Hg4SSe4Zn (Imm2) | DFT (PBEsol) (remark: without LO-TO splitting) | top optical phonon: 250 cm-1
PdPtZnZr (Imm2) | MS-B86bl | volume: 16.3 Å³/atom
Cd3Pd3Zn2 (Immm) | HISS | volume: 16.4 Å³/atom
Li2Cu (I4/mmm), on the lattice of Ag2Cu | HSE12s | computed band gap: 0.00 eV
CoPtW2 (Pmm2) | DFT (PBEsol) | density of states within about 0.2 eV of the Fermi level: 0.570 states/eV per atom | mean Fermi velocity: 4.546 10⁵ m/s | shear modulus (Hill average): 160.2 GPa | Young's modulus (Hill average): 410.9 GPa | Drude plasma energy (mean over directions): 5.086 eV | resistivity times mean free path, ρλ (mean over directions): 9.943 10⁻¹⁶ Ω m²
CuW7 (C2/m) | DFT (r2SCAN) | energy of formation: 0.19 eV/atom
AgF (P63/mmc) | DFT (r2SCAN) | volume: 14.2 Å³/atom; vs observed: AgF (Fm-3m): volume = 14.89 Å³/atom (diffraction)
tellurium disulfide (C2), [001]–[010] shear strain: +6.75% | HSE06+D3 | mean distance to the nearest neighbour: 2.175 Å | shortest distance from Te to its first shell of neighbours: 2.415 Å | longest distance from Te to its first shell of neighbours: 2.420 Å
BiFr2P2 (Fmmm) | DFT (r2SCAN) | mean electron mass: 0.85 m_e
YAuAgAl (F-43m) | PET-OMat-S (machine-learned potential) | volume: 19.8 Å³/atom
KVF2Cl2 (P4/mmm) | DFT (r2SCAN) | energy of formation: -2.57 eV/atom
ordered Sr0.25Ca0.75O (Pm-3m), (001)-plane biaxial strain: +2% | PET-OMat-S (machine-learned potential) | energy relative to the unstrained cell: 7.310 meV/atom | mean in-plane stress, positive in tension: 3.696 GPa